crystal & space group & case & functional & remark & result & experiment \\
\hline
NdHI2 & P63/mmc & +0.75% shear strain between [11-20] and [0001] & r2SCANh & - & max. atomic spin moment ms 2.717 μ_B & - \\
NaCuAsO4 & I-4 & - & HSE06 & - & max. atomic spin moment ms 0.795 μ_B & - \\
Ga2FeAsS3 & #8 & - & MGGAC & not the ground state & max. atomic spin moment ms 3.841 μ_B & - \\
TiTaO4 & #109 & - & r2SCAN & - & max. atomic spin moment ms 0.685 μ_B & - \\
MgHg2MnTe4 & #115 & - & r2SCAN & not the ground state & max. atomic spin moment ms 4.546 μ_B & - \\
SrMoF6 & P312 & +0.8% biaxial strain in the (11-20) plane & HLE17 & - & max. atomic spin moment ms 1.787 μ_B & - \\
BaSrCrTaO6 & F-43m & at 6 GPa & r2SCAN & not the ground state & max. atomic spin moment ms 2.488 μ_B & - \\
Cr2Se3 & #167 & - & r2SCAN+rVV10 & - & max. atomic spin moment ms 3.179 μ_B & Cr2Se3 (R-3): ordered moment = 2.6 μB (for Cr, 6.5 K, quoted from the magnetic structure study of Adachi et al.) \\
Ba2OsInO6 & #225 & - & r2SCAN & not the ground state & max. atomic spin moment ms 1.601 μ_B & - \\
VO2 & P63mc & - & HSE12s & - & max. atomic spin moment ms 0.893 μ_B & - \\
Ni2NbPO7 & Cm & - & HSE06 & not the ground state & max. atomic spin moment ms 1.765 μ_B & - \\
CoPt3O6 & #65 & pressure: 2 GPa & r2SCAN & not the ground state & max. atomic spin moment ms 2.663 μ_B & - \\
RuAg3 & #187 & lattice parameters set to RuRh3 values & HISS & doubtful & max. atomic spin moment ms 1.335 μ_B & - \\
Cs2MoF5 & #123 & +1.5% biaxial strain parallel to (001) & r2SCAN+D3(BJ)-ATM & not the ground state & max. atomic spin moment ms 1.948 μ_B; E_strained − E_unstrained 1.168 meV per atom; average in-plane stress (σxx + σyy)/2 (tensile > 0) 0.535 GPa & - \\
BaIrSiO6 & #149 & - & HSE12s & - & max. atomic spin moment ms 1.422 μ_B & - \\
InMnGaF6 & #149 & +1.5% biaxial strain parallel to (0001) & r2SCAN+rVV10 & - & max. atomic spin moment ms 4.442 μ_B; E_strained − E_unstrained 1.929 meV per atom; average in-plane stress (σxx + σyy)/2 (tensile > 0) 1.290 GPa & - \\
AuCrO2 & P63/mmc & - & r2SCAN & not the ground state & max. atomic spin moment ms 2.603 μ_B & - \\
V3GaO8 & #8 & uniaxially strained by -3.6% along [010], zero transverse strain & HSE06 & - & max. atomic spin moment ms 0.768 μ_B; E_strained − E_unstrained 14.98 meV per atom; uniaxial stress (tension positive) -12.03 GPa & - \\
CaMnCr4Se8 & #216 & under uniaxial strain of +1% in the [111] direction & PBEsol & - & max. atomic spin moment ms 4.202 μ_B; E_strained − E_unstrained 0.378 meV per atom; uniaxial stress (tension positive) 0.558 GPa & - \\
CoSnCl5F & #1 & pressure: 1 GPa & r2SCAN+rVV10 & - & max. atomic spin moment ms 2.597 μ_B & - \\
rhombohedral NiF3 & R-3c & - & r2SCAN+rVV10 & - & max. atomic spin moment ms 0.954 μ_B & - \\
Cu2CoBr4 & I-42m & - & r2SCANh & - & max. atomic spin moment ms 2.591 μ_B & - \\
GdOF & R-3m & - & r2SCANh & - & max. atomic spin moment ms 6.942 μ_B & - \\
AuFeI4 & #82 & lattice parameters set to AgFeI4 values & HSE06 & - & max. atomic spin moment ms 3.831 μ_B & - \\
Sr2IrRuFe2Si4 & C222 & - & HSE06 & doubtful & max. atomic spin moment ms 2.471 μ_B & - \\
LaNiO4 & P-1 & -2% uniaxial strain along [001] & HSE06 & - & max. atomic spin moment ms 0.872 μ_B; E_strained − E_unstrained 2.074 meV per atom; uniaxial stress (tension positive) -2.451 GPa & - \\
Na2MnSnS4 & #82 & - & LDA & - & max. atomic spin moment ms 3.930 μ_B & - \\
InNiF6 & #148 & under uniaxial strain of +3% in the [0001] direction & HSE06 & doubtful: the run may have ended in a false, metastable or unconverged electronic or spin state & max. atomic spin moment ms 0.916 μ_B & - \\
CuC2N2O2 & #2 & - & LDA+U & not the ground state & max. atomic spin moment ms 0.675 μ_B & - \\
CuCrO2 & #63 & uniaxially strained by +3% along [100], zero transverse strain & LDA & - & max. atomic spin moment ms 2.883 μ_B & unstrained CuCrO2 (R-3m): ordered moment = 2.8 μB (single crystal, for Cr, 5 K, neutron diffraction) \\
MnTe & #36 & under biaxial strain of +2.4% in the (100) plane, other dimensions fixed & DD-RSH-CAM & - & max. atomic spin moment ms 4.675 μ_B & unstrained MnTe (P63/mmc): ordered moment = 4.35 μB (single crystal, for Mn, single-crystal neutron diffraction at 90 K) \\
SrCuO6I & #149 & under uniaxial strain of -0.75% in the [1-100] direction & HISS & - & max. atomic spin moment ms 1.156 μ_B; E_strained − E_unstrained 0.394 meV per atom; uniaxial stress (tension positive) -1.286 GPa & - \\